Computed values

crystal, symmetry, case, functional, remark, result, measured
Mg3AuCd2, "Cmmm, orthorhombic", -, r2SCAN meta-GGA, -, net magnetic moment μ 0.00 μB per atom, -
MgGeP2 (magnesium germanium phosphide), "I-42d, tetragonal", -, DD-RSH-CAM, -, bandgap calculated with the DD-RSH-CAM functional 2.23 eV, "MgGeP2 (sphalerite, F-43m): band gap = 2.0 eV"
CePd2Ga3, "P6/mmm, hexagonal", (11-20)-oriented surface, r2SCAN meta-GGA, -, WF 4.01 eV, -
defect chalcopyrite cobalt thiogallate, -, -, r2SCAN+rVV10, -, V/N 20.3 Å3/atom, -
ZnBeS2, "R3m, rhombohedral", -, r2SCAN meta-GGA, -, incompressibility 86 GPa, -
Ca2Rh3, "Cmce, orthorhombic", -, r2SCAN meta-GGA, -, elastic shear modulus 29 GPa; Young modulus 78 GPa, -
RbSn4O8, "I4/m, tetragonal", -, r2SCAN meta-GGA, -, net magnetic moment μ 0.00 μB per atom, -
kusachiite (copper bismuth oxide), -, -, r2SCAN meta-GGA, -, particle elongation (Gibbs–Wulff construction) 1; degree of flatness of the equilibrium particle shape 1.374; average surface energy of the equilibrium crystal shape 0.60 J m⁻²; E_form (5 nm NP) -1.087 eV atom⁻¹, -
Bi2SeS2, "R-3m, rhombohedral", -, HSE06+D3, -, V/N 25.8 Å3/atom, -
ZnInAlO4, "Cmcm, orthorhombic", antimony on the zinc site, a hydrogen-like model (on r2SCAN's band mass), a hydrogen-like estimate, donor level below the CBM (HSE06) 0.03 eV, -
CuAgAu2, P4/mmm, (102) surface, RPBE, -, energy of adsorption of OH (GGA-RPBE) 0.59 eV, -
Hg2CdSe2S, "Cmc2_1, orthorhombic", -, r2SCAN+rVV10, -, net magnetic moment μ 0.00 μB per atom, -
CuSi23O48, "P1, triclinic", -, r2SCAN0, the magnetic order is undecided, maximum local magnetic moment 1.08 μ_B; μ0M 0.02 T, -
Ca4As2S, "Fd-3m, cubic", -, HSE06 hybrid DFT, -, calculated minimum direct band gap 1.48 eV; calculated band gap including spin-orbit coupling 1.43 eV, -
Na2TeO4, Pbcn, -, r2SCAN+rVV10, -, net magnetic moment μ 0.00 μB per atom, -
GdCoGa2, "Cmmm, orthorhombic", (001)-oriented surface, r2SCAN meta-GGA, -, surface energy per unit area 1.39 J m⁻², -
orthorhombic silver gallium sulfide, -, -, an optimally tuned hybrid with spin-orbit coupling, -, calculated energy gap 2.79 eV, "AgGaS2 (Pna21): band gap = 2.7 eV (nanostructure, 295 K, optical absorption)"
Ca6Sn2NF, Fm-3m, -, r2SCAN meta-GGA, -, V/N 23.4 Å3/atom, -
ordered As2Se1.5S1.5, "Pmc2_1, orthorhombic", -, r2SCAN+rVV10, -, formation enthalpy -0.10 eV atom⁻¹, -
Bi2Sn2S5, "P-3m1, trigonal", -, r2SCAN+rVV10, -, calculated energy gap 0.51 eV, -
chalcopyrite LiInTe2, I-42d, (110) surface, r2SCAN meta-GGA, -, r2SCAN molecular adsorption energy of H2 -0.09 eV, -
BaInSb, "P4/nmm, tetragonal", -, r2SCAN+rVV10, -, calculated density 5.21 g/cm³; decomposition energy ΔEd (compound minus competing phases) 193 meV per atom; atomisation energy per atom 3.28 eV atom⁻¹; electronic density of states at the Fermi level N(EF) 0.35 per eV per atom, -
Tl4CdI6, P4/mnc, -, HSE06 hybrid DFT, -, calculated energy gap 2.62 eV, band gap = 2.8 eV (direct)
YGa3S6, R-3, -, HSE06 hybrid DFT, -, calculated energy gap 2.23 eV, -